First-principles data

r2SCAN+rVV10 predicts that GeSbSe [No. 12] has an E<sub>form</sub> of -0.10 eV/atom. r²SCAN gives GaNd<sub>2</sub>Os<sub>2</sub> [No. 71] an E<sub>form</sub> of -0.29 eV/atom. In experiments on Se2Si (Ibam), the formation enthalpy is -180 kJ/mol (298 K, thermochemical tables). r²SCAN predicts that Se<sub>2</sub>Si [No. 72] has an E<sub>form</sub> of -0.52 eV/atom. r²SCAN predicts that In2Ru2O7 [Fd-3m] has an E<sub>form</sub> of -1.44 eV/atom.